Relaxed structures from a DFT study of Gd on C's site in Si2CN4 (Aea2)

They can include metastable forms and reference structures, such as a clean host or a free molecule. Learned potentials proposed many of the starting structures, and made any amorphous part.

A periodic cell (C23GdN96Si48, charge -1), relaxed in r2SCAN with forces of up to 0.12 eV/Å left:
168
Lattice="0 -13.9259 0 0 0 -14.5487 10.9346 -6.963 -7.2743" pbc="T T T"
N 10.9 -8.094 -21.683
N 10.238 -17.149 -21.061
Si 7.658 -18.093 -19.387
Si 10.377 -16.741 -19.391
Si 8.762 -9.778 -19.448
C 8.2 -6.977 -19.153
N 10.607 -15.085 -19.137
C 10.881 -13.915 -19.147
N 8.377 -8.166 -19.123
N 7.999 -5.788 -19.098
N 7.537 -10.746 -18.68
N 10.258 -10.152 -18.666
N 8.859 -17.117 -18.634
Si 8.722 -16.745 -16.965
Si 7.705 -11.095 -17.006
Si 5 -9.755 -17.045
Si 10.435 -9.781 -17.002
N 5.532 -8.15 -16.968
Si 5.983 -4.143 -16.963
C 10.93 -20.884 -16.76
C 5.55 -6.954 -16.834
N 8.323 -15.12 -16.692
C 8.21 -13.92 -16.741
N 8.091 -12.719 -16.723
N 10.868 -8.166 -16.74
N 5.584 -5.757 -16.662
N 6.182 -10.741 -16.261
N 3.48 -10.016 -16.25
N 7.493 -17.702 -16.208
N 10.233 -17.104 -16.212
N 8.914 -10.117 -16.248
N 4.768 -3.153 -16.222
N 3.709 -7.764 -14.678
Si 6.024 -11.061 -14.581
Si 8.764 -9.778 -14.569
Si 3.405 -9.445 -14.587
Si 7.645 -18.071 -14.537
Si 10.394 -16.768 -14.538
Si 4.925 -16.711 -14.547
Si 2.174 -4.09 -14.538
Si 0.819 -10.804 -14.425
C 3.17 -6.712 -14.442
N 5.293 -15.079 -14.307
C 5.494 -13.887 -14.335
C 10.933 -13.949 -14.297
N 5.653 -12.697 -14.306
N 8.402 -8.15 -14.286
C 8.194 -6.963 -14.308
N 7.987 -5.776 -14.268
N 10.762 -15.142 -14.245
Gd 1.835 -14.297 -14.203
N 2.682 -5.645 -14.162
N 6.121 -17.697 -13.793
N 8.877 -17.125 -13.779
N 7.548 -10.753 -13.835
N 4.824 -10.112 -13.828
N 10.272 -10.149 -13.816
N 0.656 -3.827 -13.82
N 3.358 -3.01 -13.825
N 2.027 -9.79 -13.711
N 1.452 -12.173 -13.631
Si 2.104 -11.143 -12.325
Si 7.686 -11.129 -12.16
Si 0.531 -4.158 -12.153
Si 8.736 -16.781 -12.096
Si 4.919 -9.833 -12.134
Si 10.421 -9.813 -12.132
Si 5.98 -4.174 -12.12
Si 3.254 -2.776 -12.1
N 2.829 -15.06 -11.969
C 8.221 -13.958 -11.902
N 8.067 -12.764 -11.934
N 10.815 -8.189 -11.864
C 5.442 -7 -11.879
N 5.603 -5.799 -11.88
N 8.374 -15.153 -11.816
N 5.276 -8.191 -11.821
N 0.202 -5.774 -11.808
C 2.748 -13.887 -11.552
N 7.501 -17.747 -11.371
N 6.174 -10.785 -11.408
N 0.688 -10.67 -11.357
N 3.431 -10.272 -11.428
N 8.902 -10.173 -11.408
N 2.049 -3.773 -11.387
N 4.772 -3.179 -11.38
N 10.252 -17.16 -11.347
N 2.582 -12.73 -11.321
Si 3.247 -9.878 -9.778
Si 7.674 -18.119 -9.693
Si 4.933 -16.783 -9.694
Si 10.422 -16.804 -9.663
Si 0.52 -11.103 -9.727
Si 6.01 -11.143 -9.732
Si 8.743 -9.826 -9.723
Si 2.203 -4.203 -9.725
C 5.472 -13.965 -9.475
N 5.686 -12.782 -9.47
N 2.886 -8.225 -9.543
N 8.331 -8.202 -9.514
C 2.727 -7.032 -9.545
C 8.194 -7.008 -9.489
N 2.573 -5.832 -9.487
N 5.252 -15.151 -9.427
N 10.782 -15.17 -9.407
N 0.059 -12.718 -9.437
N 8.03 -5.813 -9.43
N 7.515 -10.782 -8.979
N 4.765 -10.205 -8.989
N 10.227 -10.211 -8.972
N 0.695 -3.818 -8.965
N 3.421 -3.241 -8.957
N 6.157 -17.739 -8.948
N 8.897 -17.159 -8.947
N 2.026 -10.778 -8.948
Si 8.745 -16.794 -7.27
Si 2.191 -11.132 -7.287
Si 7.707 -11.125 -7.3
Si 4.938 -9.827 -7.322
Si 10.436 -9.646 -7.304
Si 0.541 -4.168 -7.289
Si 5.998 -4.178 -7.27
Si 3.266 -2.852 -7.29
N 8.331 -15.161 -7.06
C 2.725 -13.954 -7.055
C 8.202 -13.961 -7.075
N 5.3 -8.192 -7.079
C 5.46 -6.997 -7.074
N 2.897 -15.148 -7.048
N 2.554 -12.762 -6.995
N 8.062 -12.762 -7.036
N 0.168 -5.792 -7.007
N 5.609 -5.801 -7.011
N 6.166 -10.781 -6.566
N 8.898 -10.141 -6.56
N 7.504 -17.739 -6.516
N 0.683 -10.772 -6.513
N 3.424 -10.173 -6.55
N 2.052 -3.81 -6.53
N 4.776 -3.203 -6.525
Si 4.934 -16.751 -4.855
Si 6.035 -11.121 -4.89
Si 3.288 -9.793 -4.882
Si 2.21 -4.156 -4.852
Si 0.552 -11.13 -4.834
N 5.306 -15.129 -4.586
C 5.498 -13.939 -4.63
N 0.243 -12.768 -4.553
N 5.682 -12.751 -4.601
N 2.951 -8.154 -4.632
C 2.799 -6.959 -4.636
N 2.66 -5.761 -4.581
C 0.053 -0.033 -4.602
N 6.133 -17.725 -4.092
N 2.061 -10.72 -4.092
N 4.794 -10.184 -4.146
N 0.693 -3.833 -4.108
N 3.401 -3.137 -4.105
Si 2.26 -11.01 -2.405
Si 0.523 -4.176 -2.421
Si 3.256 -2.81 -2.429
C 2.83 -13.872 -2.256
N 2.722 -12.676 -2.224
C 0.051 -7.018 -2.179
N 0.269 -5.833 -2.176
N 2.881 -15.08 -2.059
N 2.039 -3.757 -1.679
N 0.745 -10.77 -1.628

A periodic cell (C23GdN96Si48, charge +1), relaxed in r2SCAN:
168
Lattice="0 -13.9259 0 0 0 -14.5487 10.9346 -6.963 -7.2743" pbc="T T T"
N 10.256 -17.36 -21.095
Si 10.45 -16.816 -19.46
Si 7.676 -18.008 -19.423
Si 8.739 -9.699 -19.372
N 10.858 -15.165 -19.344
C 10.933 -13.957 -19.322
N 8.037 -5.712 -19.199
C 8.211 -6.902 -19.139
N 8.376 -8.091 -19.01
N 8.918 -17.068 -18.676
N 7.523 -10.706 -18.655
N 10.24 -10.125 -18.631
Si 8.761 -16.713 -16.999
Si 7.659 -11.079 -16.978
Si 4.904 -9.773 -16.951
Si 10.396 -9.77 -16.961
Si 6.026 -4.133 -16.99
C 8.212 -13.896 -16.753
N 8.411 -15.085 -16.723
N 8.01 -12.709 -16.721
N 10.782 -8.154 -16.669
N 5.197 -8.133 -16.669
C 5.436 -6.951 -16.737
N 5.665 -5.766 -16.747
N 7.532 -17.674 -16.239
N 10.264 -17.09 -16.235
N 6.141 -10.725 -16.218
N 3.383 -10.202 -16.212
N 8.873 -10.118 -16.216
N 4.781 -3.19 -16.23
Si 7.686 -18.037 -14.562
Si 10.414 -16.726 -14.566
Si 0.456 -11.582 -14.555
Si 4.917 -16.768 -14.547
Si 5.979 -11.105 -14.546
Si 3.158 -9.9 -14.52
Si 8.712 -9.757 -14.548
Si 2.147 -4.206 -14.522
N 0.138 -0.81 -14.407
N 5.196 -15.118 -14.303
N 10.797 -15.114 -14.282
C 5.427 -13.933 -14.322
N 5.645 -12.746 -14.296
C 2.542 -7.076 -14.273
C 8.217 -6.933 -14.312
N 8.066 -5.738 -14.303
N 2.706 -8.276 -14.247
N 8.383 -8.127 -14.247
N 2.357 -5.877 -14.249
N 6.173 -17.684 -13.807
N 8.906 -17.079 -13.796
N 2.008 -11.019 -13.82
N 7.487 -10.709 -13.788
N 4.723 -10.172 -13.805
N 10.231 -10.14 -13.801
N 0.68 -3.628 -13.789
N 3.427 -3.297 -13.806
Si 8.751 -16.7 -12.124
Si 2.203 -11.215 -12.109
Si 7.667 -11.067 -12.116
Si 4.91 -9.786 -12.137
Si 10.41 -9.819 -12.138
Si 0.486 -4.141 -12.145
Si 5.995 -4.126 -12.134
Si 3.228 -2.889 -12.143
N 0.073 -5.786 -11.992
N 2.821 -15.198 -11.92
C 8.256 -13.873 -11.879
N 8.084 -12.679 -11.851
N 10.867 -8.171 -11.856
N 5.272 -8.148 -11.893
C 5.461 -6.956 -11.921
N 5.662 -5.766 -11.889
N 8.442 -15.064 -11.845
C 2.698 -14.005 -11.849
N 2.581 -12.81 -11.705
N 7.504 -17.642 -11.382
N 10.259 -17.111 -11.363
N 0.696 -10.802 -11.369
N 6.163 -10.71 -11.362
N 3.407 -10.181 -11.394
N 8.894 -10.079 -11.363
N 2.021 -3.86 -11.379
N 4.754 -3.186 -11.384
Si 7.619 -17.945 -9.704
Si 10.453 -16.801 -9.669
Si 4.877 -16.675 -9.723
Si 0.543 -11.117 -9.689
Si 6.048 -11.053 -9.678
Si 3.274 -9.786 -9.721
Si 8.788 -9.685 -9.691
Si 2.182 -4.164 -9.694
N 5.181 -15.024 -9.52
C 5.486 -13.858 -9.471
N 2.911 -8.155 -9.493
N 8.718 -7.962 -9.499
C 2.734 -6.965 -9.458
C 8.214 -6.84 -9.496
N 7.845 -5.708 -9.463
C 10.926 -13.961 -9.419
C 0.008 -13.923 -9.414
N 0.17 -12.729 -9.358
N 5.797 -12.695 -9.368
N 10.916 -12.743 -9.393
N 2.561 -5.775 -9.36
N 8.906 -17.088 -8.957
N 2.063 -10.74 -8.951
N 4.797 -10.117 -8.954
N 10.364 -9.915 -8.952
N 3.384 -3.156 -8.955
N 6.131 -17.576 -8.948
N 7.563 -10.596 -8.928
N 0.668 -3.794 -8.947
N 10.899 -20.225 -7.452
Si 8.797 -16.739 -7.268
Si 2.233 -11.088 -7.283
Si 7.763 -11.007 -7.251
Si 4.968 -9.734 -7.281
Si 0.517 -4.149 -7.279
Si 5.979 -4.058 -7.281
Si 3.228 -2.799 -7.276
Si 10.491 -9.4 -7.186
C 8.38 -13.853 -7.061
C 5.474 -6.897 -7.074
N 5.625 -5.7 -7.062
N 2.815 -15.109 -7.002
N 8.601 -15.048 -7.039
C 2.714 -13.908 -7.031
N 2.599 -12.709 -6.982
N 8.175 -12.656 -7.044
N 5.329 -8.097 -7.04
C 0.001 -6.955 -7.029
N 0.14 -5.76 -6.982
N 7.487 -17.599 -6.538
N 0.706 -10.731 -6.542
N 6.207 -10.69 -6.532
N 3.453 -10.121 -6.529
N 8.933 -9.942 -6.523
N 2.024 -3.78 -6.516
N 4.748 -3.122 -6.52
Si 0.538 -11.066 -4.88
Si 6.02 -11.073 -4.862
Si 3.279 -9.786 -4.854
Si 2.184 -4.176 -4.852
Si 4.913 -16.716 -4.841
C 0.021 -13.93 -4.751
C 5.433 -13.896 -4.616
N 0.14 -12.735 -4.642
N 5.649 -12.711 -4.643
N 2.859 -8.184 -4.562
C 2.699 -6.991 -4.608
N 2.529 -5.8 -4.588
N 5.193 -15.078 -4.519
N 6.163 -17.657 -4.109
N 2.049 -10.772 -4.113
N 4.779 -10.138 -4.087
N 0.672 -3.808 -4.074
N 3.41 -3.224 -4.096
Si 2.202 -11.148 -2.446
Si 0.498 -4.176 -2.386
Si 3.261 -2.938 -2.42
C 2.846 -14.005 -2.279
N 2.65 -12.819 -2.322
N 2.733 -15.218 -2.181
N 0 -8.212 -2.123
Gd 0.233 -0.455 -2.019
N 0.644 -11.003 -1.703
N 2.045 -3.895 -1.671

A periodic cell (C23GdN96Si48, charge +3), relaxed in r2SCAN:
168
Lattice="0 -13.9259 0 0 0 -14.5487 10.9346 -6.963 -7.2743" pbc="T T T"
N 10.229 -17.108 -21.043
Si 7.695 -18.045 -19.4
Si 8.731 -9.743 -19.364
Si 10.421 -16.724 -19.341
N 10.839 -15.105 -19.162
C 8.24 -6.931 -19.154
N 8.131 -5.733 -19.198
N 8.363 -8.128 -19.071
N 7.524 -10.755 -18.664
N 10.255 -10.118 -18.653
N 8.895 -17.067 -18.637
Si 7.679 -11.133 -16.985
Si 4.942 -9.82 -16.975
Si 10.415 -9.797 -16.965
Si 6.042 -4.201 -16.983
Si 8.742 -16.751 -16.948
C 8.202 -13.949 -16.715
N 8.044 -12.755 -16.728
N 5.204 -8.192 -16.656
N 10.796 -8.187 -16.659
C 5.444 -7.01 -16.727
N 5.668 -5.827 -16.734
N 8.357 -15.142 -16.638
N 7.542 -17.759 -16.221
N 10.263 -17.123 -16.218
N 6.16 -10.777 -16.23
N 3.424 -10.256 -16.208
N 8.892 -10.164 -16.237
N 4.813 -3.242 -16.224
Si 6.006 -11.142 -14.554
Si 8.735 -9.806 -14.568
Si 2.214 -4.142 -14.552
Si 7.697 -18.11 -14.543
Si 4.975 -16.788 -14.547
Si 10.421 -16.769 -14.547
Si 0.549 -10.963 -14.519
Si 3.292 -9.802 -14.545
C 2.66 -6.992 -14.358
N 5.327 -15.157 -14.307
C 5.475 -13.96 -14.323
N 5.604 -12.761 -14.289
N 2.843 -8.187 -14.346
N 8.383 -8.187 -14.258
C 8.234 -6.991 -14.291
N 2.449 -5.803 -14.332
N 10.849 -15.171 -14.237
N 8.1 -5.793 -14.241
N 0.034 -13.878 -13.931
N 6.179 -17.761 -13.793
N 8.9 -17.112 -13.801
N 2.053 -10.785 -13.789
N 7.518 -10.771 -13.809
N 4.788 -10.161 -13.798
N 10.261 -10.175 -13.825
N 0.715 -3.648 -13.804
N 3.453 -3.223 -13.807
Si 10.409 -9.832 -12.173
Si 8.736 -16.714 -12.146
Si 2.212 -11.139 -12.086
Si 7.668 -11.113 -12.137
Si 4.941 -9.793 -12.119
Si 6.02 -4.167 -12.115
Si 0.533 -4.11 -12.13
Si 3.285 -2.848 -12.131
C 0.014 -6.941 -11.963
N 0.127 -5.743 -12.009
N 2.886 -15.15 -11.91
C 2.738 -13.956 -11.908
C 8.237 -13.904 -11.868
N 2.584 -12.76 -11.867
N 5.317 -8.168 -11.866
N 10.804 -8.149 -11.932
C 5.505 -6.978 -11.857
C 10.914 -6.958 -11.902
N 8.389 -15.1 -11.836
N 8.1 -12.708 -11.823
N 5.718 -5.792 -11.772
N 7.539 -17.691 -11.372
N 10.257 -17.075 -11.369
N 0.691 -10.77 -11.367
N 6.165 -10.758 -11.37
N 3.425 -10.155 -11.372
N 8.895 -10.111 -11.397
N 2.057 -3.807 -11.39
N 4.797 -3.198 -11.378
Si 7.674 -17.972 -9.701
Si 4.934 -16.753 -9.703
Si 10.391 -16.653 -9.719
Si 0.535 -11.143 -9.686
Si 6.001 -11.122 -9.695
Si 3.26 -9.804 -9.688
Si 8.734 -9.792 -9.733
Si 2.213 -4.177 -9.713
N 8.452 -8.075 -9.507
C 2.739 -6.993 -9.46
C 8.183 -6.902 -9.509
N 2.599 -5.797 -9.453
N 5.335 -15.138 -9.425
N 10.93 -15.107 -9.364
C 5.521 -13.946 -9.444
N 0.154 -12.759 -9.422
N 5.727 -12.758 -9.399
N 2.881 -8.189 -9.407
N 8.287 -5.679 -9.405
C 0.008 -0.029 -9.437
Gd 10.714 -20.215 -9.172
N 6.166 -17.733 -8.953
N 10.271 -10.053 -8.979
N 0.693 -3.828 -8.968
N 3.427 -3.2 -8.96
N 8.897 -17.017 -8.941
N 2.055 -10.794 -8.941
N 7.516 -10.677 -8.947
N 4.78 -10.166 -8.947
N 10.737 -7.825 -7.413
Si 8.713 -16.666 -7.254
Si 2.209 -11.163 -7.27
Si 7.683 -11.04 -7.268
Si 4.923 -9.798 -7.273
Si 10.397 -9.756 -7.291
Si 0.545 -4.198 -7.298
Si 6.015 -4.161 -7.271
Si 3.268 -2.856 -7.284
N 2.888 -15.166 -6.988
N 8.442 -15.033 -6.982
C 2.736 -13.972 -7.01
C 8.293 -13.835 -7.024
N 8.17 -12.636 -7.015
N 5.296 -8.174 -7.004
C 0.034 -7.009 -7.019
C 5.503 -6.987 -7.038
N 0.158 -5.81 -7.003
N 5.738 -5.803 -7.024
N 2.571 -12.777 -6.949
N 7.523 -17.662 -6.529
N 0.677 -10.825 -6.513
N 6.164 -10.746 -6.527
N 3.414 -10.177 -6.517
N 8.891 -10.007 -6.535
N 2.056 -3.836 -6.534
N 4.784 -3.216 -6.533
Si 4.958 -16.772 -4.863
Si 6.009 -11.13 -4.855
Si 2.215 -4.191 -4.865
Si 0.526 -11.097 -4.843
Si 3.271 -9.808 -4.85
N 5.315 -15.145 -4.591
C 5.479 -13.951 -4.625
N 5.63 -12.754 -4.592
C 2.694 -7.01 -4.582
N 2.843 -8.207 -4.548
N 2.529 -5.816 -4.541
N 0.064 -12.721 -4.343
N 6.173 -17.738 -4.106
N 2.055 -10.818 -4.09
N 4.779 -10.17 -4.099
N 0.702 -3.768 -4.107
N 3.438 -3.223 -4.113
Si 2.21 -11.151 -2.428
Si 0.543 -4.121 -2.438
Si 3.332 -2.904 -2.444
N 3.028 -15.127 -2.208
C 2.69 -13.99 -2.185
N 2.168 -12.865 -2.089
C 0.051 -6.932 -2.148
N 0.113 -5.731 -2.136
N 0.614 -10.833 -1.695
N 2.048 -3.754 -1.679

A periodic cell (C23GdN96Si48, atomic moments summing to 0.7 μB), relaxed in r2SCAN:
168
Lattice="0 -13.9259 0 0 0 -14.5487 10.9346 -6.963 -7.2743" pbc="T T T"
N 10.642 -19.469 -21.371
N 10.256 -16.864 -21.082
Gd 10.873 -20.84 -19.812
Si 7.631 -18.044 -19.39
Si 10.365 -16.677 -19.391
Si 8.774 -9.795 -19.442
N 8.596 -8.09 -19.191
C 8.153 -6.956 -19.144
N 7.904 -5.784 -19.058
N 10.662 -15.087 -18.92
N 7.51 -10.657 -18.651
N 10.264 -10.173 -18.651
N 8.874 -17.137 -18.634
Si 8.705 -16.735 -16.966
Si 7.673 -11.081 -16.987
Si 4.929 -9.779 -16.98
Si 10.421 -9.824 -16.975
Si 5.976 -4.133 -16.963
C 8.191 -13.912 -16.778
N 8.071 -12.711 -16.783
N 10.832 -8.168 -16.798
C 10.93 -6.964 -16.765
N 8.311 -15.111 -16.72
N 5.333 -8.156 -16.726
C 5.462 -6.957 -16.746
N 5.607 -5.761 -16.715
N 7.497 -17.711 -16.217
N 10.222 -17.094 -16.214
N 6.16 -10.742 -16.231
N 3.417 -10.126 -16.236
N 8.903 -10.129 -16.223
N 4.77 -3.168 -16.21
Si 6.004 -11.118 -14.556
Si 3.249 -9.789 -14.559
Si 7.66 -18.069 -14.542
Si 4.932 -16.751 -14.534
Si 10.386 -16.74 -14.535
Si 0.429 -11.081 -14.543
Si 8.741 -9.784 -14.54
Si 2.215 -4.173 -14.545
N 5.346 -15.139 -14.254
N 10.762 -15.116 -14.279
C 5.499 -13.944 -14.308
C 10.932 -13.924 -14.305
N 5.657 -12.749 -14.295
N 2.907 -8.164 -14.263
N 8.383 -8.152 -14.301
C 2.824 -6.962 -14.328
C 8.217 -6.959 -14.323
N 2.766 -5.759 -14.33
N 8.062 -5.765 -14.296
N 0.208 -1.346 -14.033
N 6.143 -17.738 -13.79
N 8.871 -17.094 -13.794
N 2.013 -10.734 -13.828
N 7.517 -10.746 -13.801
N 4.769 -10.172 -13.813
N 10.257 -10.137 -13.794
N 0.669 -3.989 -13.815
N 3.41 -3.158 -13.786
Si 2.143 -11.104 -12.174
Si 8.716 -16.744 -12.113
Si 7.68 -11.101 -12.12
Si 4.918 -9.828 -12.137
Si 10.408 -9.776 -12.111
Si 0.563 -4.184 -12.126
Si 6.011 -4.19 -12.114
Si 3.307 -2.833 -12.114
N 2.256 -12.821 -11.956
C 10.925 -20.879 -11.886
N 8.318 -15.124 -11.854
C 2.751 -13.938 -11.895
C 8.188 -13.926 -11.889
N 8.055 -12.728 -11.867
N 10.77 -8.147 -11.869
C 5.439 -7.006 -11.884
N 5.655 -5.82 -11.858
N 3.089 -15.083 -11.785
N 5.216 -8.191 -11.85
C 0.006 -6.953 -11.708
N 0.287 -5.784 -11.671
N 7.517 -17.733 -11.367
N 10.237 -17.084 -11.38
N 6.155 -10.759 -11.381
N 0.654 -10.715 -11.384
N 3.414 -10.257 -11.38
N 8.89 -10.129 -11.37
N 2.05 -3.723 -11.358
N 4.797 -3.227 -11.356
Si 7.685 -18.08 -9.684
Si 4.956 -16.763 -9.687
Si 10.39 -16.722 -9.7
Si 0.505 -11.068 -9.705
Si 6.004 -11.114 -9.704
Si 3.253 -9.817 -9.72
Si 8.749 -9.774 -9.681
Si 2.225 -4.148 -9.696
N 10.745 -15.095 -9.454
C 5.474 -13.938 -9.47
C 10.92 -13.903 -9.471
N 0.09 -12.723 -9.539
N 5.606 -12.739 -9.45
N 2.857 -8.182 -9.531
C 2.736 -6.981 -9.528
N 2.614 -5.781 -9.478
N 5.327 -15.134 -9.439
N 8.331 -8.163 -9.411
C 8.207 -6.965 -9.437
N 8.053 -5.771 -9.418
N 2.022 -10.762 -8.951
N 7.515 -10.754 -8.96
N 4.767 -10.153 -8.961
N 6.164 -17.725 -8.933
N 8.876 -17.08 -8.945
N 10.26 -10.123 -8.942
N 0.709 -3.794 -8.936
N 3.435 -3.183 -8.939
Si 8.709 -16.695 -7.273
Si 2.185 -11.108 -7.268
Si 7.683 -11.09 -7.283
Si 4.922 -9.777 -7.288
Si 0.545 -4.145 -7.255
Si 6.004 -4.141 -7.258
Si 3.272 -2.824 -7.265
Si 10.496 -9.748 -7.249
N 2.882 -15.125 -7.02
N 8.144 -15.119 -7.046
C 2.717 -13.932 -7.048
C 8.099 -13.914 -7.045
N 2.542 -12.74 -7.027
N 8.027 -12.713 -6.979
N 5.264 -8.142 -7.034
C 5.439 -6.95 -7.037
N 0.169 -5.769 -7.001
N 5.609 -5.758 -6.973
N 7.524 -17.72 -6.513
N 0.67 -10.749 -6.524
N 6.158 -10.717 -6.538
N 3.41 -10.145 -6.532
N 8.909 -10.14 -6.55
N 2.059 -3.79 -6.512
N 4.788 -3.16 -6.514
Si 6.006 -11.069 -4.864
Si 3.252 -9.783 -4.852
Si 4.923 -16.706 -4.84
Si 0.518 -11.098 -4.839
Si 2.209 -4.138 -4.829
N 5.296 -15.08 -4.583
C 5.487 -13.89 -4.612
N 0.144 -12.721 -4.583
N 5.683 -12.701 -4.58
N 2.883 -8.155 -4.6
C 2.737 -6.958 -4.612
N 2.595 -5.762 -4.567
N 6.134 -17.676 -4.086
N 2.036 -10.743 -4.098
N 4.776 -10.126 -4.111
N 0.692 -3.781 -4.097
N 3.417 -3.153 -4.09
Si 2.175 -11.094 -2.411
Si 0.531 -4.125 -2.412
Si 3.252 -2.794 -2.409
N 2.903 -15.096 -2.154
C 2.715 -13.907 -2.164
N 0.159 -5.749 -2.158
N 2.554 -12.713 -2.129
N 0.672 -10.708 -1.677
N 2.052 -3.781 -1.667

A periodic cell (C23GdN96Si48, charge +2, atomic moments summing to 0.6 μB), relaxed in r2SCAN:
168
Lattice="0 -13.9259 0 0 0 -14.5487 10.9346 -6.963 -7.2743" pbc="T T T"
N 10.877 -7.689 -21.639
N 10.242 -17.345 -21.082
Si 7.673 -17.988 -19.42
Si 10.444 -16.797 -19.434
Si 8.733 -9.678 -19.361
N 10.865 -15.151 -19.348
C 10.927 -13.942 -19.334
N 8.06 -5.691 -19.223
C 8.212 -6.882 -19.141
N 8.365 -8.073 -19.001
N 8.91 -17.047 -18.667
N 7.523 -10.698 -18.661
N 10.24 -10.106 -18.634
Si 8.754 -16.707 -16.984
Si 7.661 -11.078 -16.983
Si 4.905 -9.777 -16.954
Si 10.4 -9.769 -16.956
Si 6.028 -4.141 -16.991
N 5.674 -5.778 -16.766
N 8.403 -15.083 -16.696
C 8.21 -13.894 -16.747
N 8.014 -12.706 -16.735
N 10.803 -8.161 -16.653
N 5.166 -8.136 -16.657
C 5.427 -6.959 -16.74
N 7.528 -17.68 -16.235
N 10.261 -17.089 -16.23
N 6.141 -10.727 -16.222
N 3.387 -10.229 -16.208
N 8.872 -10.114 -16.222
N 4.777 -3.206 -16.228
Si 7.686 -18.049 -14.559
Si 10.413 -16.735 -14.559
Si 5.981 -11.118 -14.553
Si 8.709 -9.764 -14.552
Si 4.921 -16.781 -14.546
Si 0.472 -11.471 -14.542
Si 3.175 -9.903 -14.522
Si 2.152 -4.224 -14.522
N 5.179 -15.127 -14.31
N 10.808 -15.13 -14.257
C 5.422 -13.944 -14.33
N 5.642 -12.758 -14.307
N 2.701 -8.288 -14.255
C 2.526 -7.09 -14.271
C 8.219 -6.944 -14.305
N 8.068 -5.748 -14.301
N 8.388 -8.137 -14.231
N 2.322 -5.893 -14.241
N 6.173 -17.696 -13.801
N 8.903 -17.088 -13.792
N 2.01 -11.022 -13.812
N 7.486 -10.72 -13.793
N 4.726 -10.185 -13.803
N 10.229 -10.16 -13.811
N 0.689 -3.599 -13.789
N 3.429 -3.317 -13.808
Si 10.405 -9.843 -12.156
Si 8.748 -16.706 -12.124
Si 2.203 -11.217 -12.09
Si 7.661 -11.083 -12.124
Si 4.912 -9.793 -12.136
Si 0.484 -4.129 -12.135
Si 5.995 -4.135 -12.128
Si 3.23 -2.898 -12.146
N 2.798 -15.205 -11.966
N 0.053 -5.769 -12.021
C 2.687 -14.012 -11.865
C 8.26 -13.882 -11.874
N 8.082 -12.689 -11.85
N 5.269 -8.154 -11.901
N 10.875 -8.187 -11.875
C 5.465 -6.963 -11.913
N 5.674 -5.774 -11.864
N 8.454 -15.071 -11.832
N 2.568 -12.819 -11.708
N 7.505 -17.649 -11.376
N 10.257 -17.123 -11.358
N 0.69 -10.799 -11.366
N 6.162 -10.72 -11.362
N 3.407 -10.187 -11.392
N 8.892 -10.09 -11.371
N 2.021 -3.865 -11.381
N 4.753 -3.189 -11.385
Si 7.618 -17.935 -9.698
Si 10.443 -16.794 -9.673
Si 4.874 -16.678 -9.723
Si 0.535 -11.119 -9.683
Si 6.04 -11.061 -9.677
Si 3.27 -9.792 -9.717
Si 8.77 -9.69 -9.71
Si 2.183 -4.173 -9.695
N 5.171 -15.024 -9.526
C 5.49 -13.863 -9.465
N 2.906 -8.163 -9.496
N 8.747 -7.959 -9.525
C 2.733 -6.972 -9.46
C 8.239 -6.834 -9.5
C 10.918 -13.966 -9.414
C 0.008 -13.926 -9.409
N 0.149 -12.729 -9.366
N 10.896 -12.749 -9.385
N 2.563 -5.782 -9.363
N 7.902 -5.696 -9.43
N 5.818 -12.704 -9.349
N 4.792 -10.124 -8.952
N 10.361 -9.918 -8.96
N 0.666 -3.808 -8.954
N 3.383 -3.162 -8.956
N 6.129 -17.581 -8.945
N 8.903 -17.073 -8.95
N 2.058 -10.748 -8.95
N 7.557 -10.585 -8.929
Si 8.778 -16.707 -7.266
Si 2.231 -11.101 -7.283
Si 7.752 -10.99 -7.252
Si 4.956 -9.73 -7.282
Si 0.517 -4.169 -7.288
Si 5.975 -4.054 -7.274
Si 3.221 -2.806 -7.277
Si 10.472 -9.455 -7.205
C 8.393 -13.823 -7.054
C 5.471 -6.893 -7.071
N 5.645 -5.699 -7.052
N 2.795 -15.121 -6.998
N 8.61 -15.019 -7.036
C 2.706 -13.92 -7.028
N 2.6 -12.719 -6.976
N 8.2 -12.625 -7.035
N 5.309 -8.09 -7.045
C 0.005 -6.971 -7.019
N 0.138 -5.776 -6.983
N 7.482 -17.574 -6.534
N 0.7 -10.754 -6.538
N 6.205 -10.676 -6.533
N 3.446 -10.129 -6.527
N 8.929 -9.905 -6.529
N 2.023 -3.797 -6.519
N 4.743 -3.119 -6.517
Si 0.534 -11.077 -4.879
Si 6.02 -11.072 -4.865
Si 3.273 -9.796 -4.852
Si 2.184 -4.191 -4.857
Si 4.904 -16.71 -4.838
C 0.013 -0.016 -4.767
N 5.66 -12.714 -4.659
C 5.423 -13.894 -4.613
N 0.123 -12.751 -4.612
C 2.684 -7.007 -4.597
N 2.516 -5.814 -4.576
N 5.16 -15.071 -4.497
N 2.837 -8.201 -4.549
N 6.159 -17.649 -4.107
N 2.047 -10.797 -4.108
N 4.775 -10.145 -4.087
N 0.67 -3.814 -4.074
N 3.401 -3.232 -4.094
Si 2.2 -11.158 -2.444
Si 0.499 -4.2 -2.397
Si 3.261 -2.964 -2.417
N 2.6 -12.851 -2.299
C 2.825 -14.03 -2.248
N 2.687 -15.247 -2.139
N 0.002 -8.216 -2.116
Gd 0.25 -0.563 -2.127
N 0.641 -10.995 -1.689
N 2.037 -3.916 -1.67
N 0.124 -13.356 -0.235
